Calculated properties

## Ag4AsF (R-3m)
WC results
calculated electronic band gap: 0.00 eV

## HfZrO$_4$ (HZO) (I4$_1$/a, tetragonal)
PBE0@PBE results
calculated electronic band gap: 6.98 eV

## GeSiO$_4$ (C222$_1$, orthorhombic), +2% uniaxial strain along [001], other dimensions held
HSE06@PBE results
calculated electronic band gap: 6.10 eV

## chalcopyrite LGSe
HSEsol results
calculated electronic band gap: 3.12 eV
measured: band gap 3.4 eV (powder, optical band gap)